DFT results

Task: estimate the DFT (PBEsol) result for AlInSc2N4 (space group #99) (remark: without LO-TO splitting).
Answer: maximum zone-center phonon frequency (no LO-TO splitting) 725 cm-1

Q: What does mTASK give for Zn2RbCsP2 (space group #164)?
A: The electron effective mass m* is 0.44 mₑ.

Task: estimate the DFT (PBEsol) result for wurtzite zinc telluride.
Answer: lowest q = 0 optical phonon frequency ν_opt (minus sign if imaginary) 42.27 cm-1, directionally averaged lattice thermal conductivity κL at 300 K 17.59 W/m-K, κph(300 K) perpendicular to the c axis 17.47 W/m-K, c-axis lattice thermal conductivity at 300 K 17.82 W/m-K and average κL at 300 K (isotopically pure) 18.23 W/m-K
Experiment gives ZnTe (F-43m) a thermal conductivity of 18 W/(m K) (300 K). Experiment gives ZnTe (cubic, F-43m) a thermal conductivity of 0.18 W/(cm K), or 18 W/(m K) (300 K).

Q: What does DFT (r2SCAN) give for ThAgLiTl2O4 (space group #8)?
A: The electron effective mass m* is 0.51 mₑ.

Q: What does DFT (r2SCAN) give for MnTa (space group #221) (remark: without LO-TO splitting)?
A: The maximum zone-center phonon frequency (no LO-TO splitting) is 237 cm-1.

Q: What does rev-vdW-DF2 give for CdI2-type hafnium diselenide (+1.2% [1-100]/[11-20] shear strain)?
A: The lowest q = 0 optical phonon frequency ν_opt (minus sign if imaginary) is 92.47 cm-1, the directionally averaged lattice thermal conductivity κL at 300 K is 7.414 W/m-K, the κph(300 K) perpendicular to the c axis is 10.00 W/m-K, the c-axis lattice thermal conductivity at 300 K is 2.239 W/m-K and the average κL at 300 K (isotopically pure) is 7.489 W/m-K.

Task: estimate the DFT (PBEsol) result for Li2PbGeTe2SSe (space group Cm).
Answer: formation energy -0.61 eV/atom

Task: estimate the hybrid DFT (HSE06) result for Ga3InP3As (space group #38) (uniaxially strained by -1% along [001]).
Answer: a-axis length 3.988 angstrom, cell length b 7.989 angstrom, c lattice constant 11.16 angstrom, volumetric mass density 4.594 g/cm³, average distance from each atom to its closest neighbor 2.394 angstrom and shortest As nearest-neighbour distance 2.466 angstrom